Computed values

Compound  Space group  Case  Method  Remark  Result  expt.
Rb2PdF3Br  Amm2  -  AM05  -  cell volume per atom 24 A^3/atom  -
Ta2WN3  Cm, no. 8  -  PET-OMAD-S (machine-learned potential)  -  E_form -1.0 eV atom⁻¹  -
Rb2NaIrO6  Fm-3m, no. 225  -  HSE  -  cell volume per atom 15 A^3/atom  -
ordered In0.4Al0.6P0.4Sb0.6  R3m, no. 160  under 0.5 GPa pressure  mBEEF  -  cell volume per atom 28 A^3/atom  -
L12 ZrRh3  -  (111) biaxial strain, ε = +1.2%  HSE  -  lowest optical-branch frequency at the BZ center (negative for an imaginary mode) 154.4 cm^-1  -
LaBiRuAlO6  R3, no. 146  -  r²SCAN  -  cell volume per atom 12 A^3/atom  -
BiGaO2S  P4mm, no. 99  -  r²SCAN+D3(BJ)  -  cell volume per atom 16 A^3/atom  -
ordered RuAl0.5Ga0.5  P4/mmm, no. 123  -  LDA  -  density of states within about 0.2 eV of the Fermi energy 0.792 states/eV per atom; mean Fermi velocity ⟨v_F⟩ 4.872 10⁵ m/s  -
Pb2TeSe6  C2/m, no. 12  -  r²SCAN+rVV10  -  ρ 6.774 g/cc; mean nearest-neighbour (NN) spacing 2.706 Å; a 13.79 Å; cell length b 4.018 Å; lattice parameter c 8.987 Å; lattice parameter β (conventional cell) 90.08 °  -
In3BP4  Pmm2, no. 25  with the lattice vectors of Ga3BP4  HSE  -  calculated bandgap energy 0.7 eV  -
MgNa2SnSSe3  Cm, no. 8  -  GGA-PBEsol  -  E_form -0.9 eV atom⁻¹  -
Ni2SiO4  Fd-3m, no. 227  (110) biaxial strain, ε = -0.8%  SevenNet-0 (machine-learned potential)  without LO-TO splitting  top zone-centre optical mode 788 cm^-1  unstrained Ni2SiO4 (spinel, Fd-3m): highest zone-centre phonon = 849 cm⁻¹ (Raman)